Computed values

Crystal  Symmetry  Functional  Volume [Å^3/atom]  experiment
PdInGa  P4/nmm  r2SCAN  19.5  -
TlSnI₃  No. 63  r2SCAN  40.9  -
RbLiMgO₂  No. 12  r2SCAN  13.9  -
LaCuGa  No. 62  r2SCAN+rVV10  20.4  -
Si  No. 229  r2SCAN  25.0  Si (Fd-3m): volume = 20.02 Å³/atom (diffraction)
Ba₄Fe₂Po₂O₁₁  No. 8  r2SCAN  16.8  -
Ni₃S₄  No. 227  PBE  15.1  volume = 16.05 Å³/atom (diffraction)
BaNdMo2O6  P4/mmm  PBE  13.2  -
wurtzite ZnTe  -  r2SCAN+rVV10  28.1  volume = 27.59 Å³/atom (diffraction)
RbBaI₃  No. 63  r2SCAN  50.4  -
MnNiBi  No. 129  r2SCAN+rVV10  18.1  -
NiTe  No. 166  r2SCAN+rVV10  21.0  NiTe (P63/mmc): volume = 18.15 Å³/atom (diffraction)
Rb3SbSe4  I-43m  r2SCAN+rVV10  34.7  -
rock-salt LuTe  -  PBE  27.6  volume = 26.48 Å³/atom (diffraction)
CaGa₂Te₄  No. 82  r2SCAN+rVV10  32.8  -
Na₅LaSe₄  No. 122  r2SCAN+rVV10  24.7  -
Ca7Mg  Fm-3m  r2SCAN  40.2  -
KCu₃S₂  No. 12  HSE06  18.4  volume = 18.23 Å³/atom (diffraction)
Co₂Ir₃Pd₃  No. 164  r2SCAN  13.8  -
Ba₂CuSi₂O₇  No. 113  r2SCAN  15.3  volume = 15.19 Å³/atom (diffraction)
Na₄GeO₄  No. 215  PBEsol  13.2  -
NaIO₄  No. 2  PBE  21.7  NaIO4 (I41/a): volume = 14.18 Å³/atom (diffraction)
Tl₂ZnSnSe₄  No. 121  r2SCAN+rVV10  26.8  -
ZrPdAl  No. 189  r2SCAN  17.7  -
corundum-type In₂O₃  -  HSE06  12.7  volume = 12.61 Å³/atom (diffraction)
Gd₄Fe₉Co₅  No. 166  r2SCAN  15.3  -
Bi₂ZnO₆  No. 162  r2SCAN+rVV10  12.6  -
BaLaMn2O6  Fm-3m  r2SCAN  11.9  -
NaBaCu  No. 164  r2SCAN  38.7  -
Si2SeS3  Cm  r2SCANh  28.3  -
Sr2MgUO6  I4/m  r2SCAN  13.8  -
KNbSe₂  No. 187  r2SCAN+rVV10  22.6  KNbSe2 (P63/mmc): volume = 22.34 Å³/atom (diffraction)